hexagonal Cl5K3V (P63/mcm); r²SCAN+rVV10; atomic volume: 24.9 Å^3/atom
hexagonal AsBe3Eu3Si2 (P-6m2); r²SCAN+rVV10; atomic volume: 19.3 Å^3/atom
tetragonal Nb5Si3 (I4/mcm); r2SCAN; atomic volume: 16.1 Å^3/atom [expt.: volume 16.03 Å³/atom (diffraction)]
tetragonal Hf5Te2V (I4/mcm); r²SCAN+rVV10; atomic volume: 20.8 Å^3/atom
orthorhombic BiI3Sc2Se3 (Pmmn); r²SCAN+D4; atomic volume: 33.7 Å^3/atom
rhombohedral BiO6Pb2Sb (R-3); r2SCAN; atomic volume: 15.2 Å^3/atom
Ag2XeF6 (Cmce); r2SCAN; atomic volume: 16.5 Å^3/atom
trigonal CsI6KSn (P3); r²SCAN+rVV10; atomic volume: 43.6 Å^3/atom
LuAgF4 (P4/nbm); r2SCAN; atomic volume: 13.9 Å^3/atom
KAlSi3O8 (Pna21); r²SCAN0; atomic volume: 14.2 Å^3/atom
hexagonal In2Pt2SrZn (P6/mmm), no spin; r2SCAN; atomic volume: 21.0 Å^3/atom
tetragonal CaN2Th (I41/amd); r²SCAN+rVV10; atomic volume: 16.6 Å^3/atom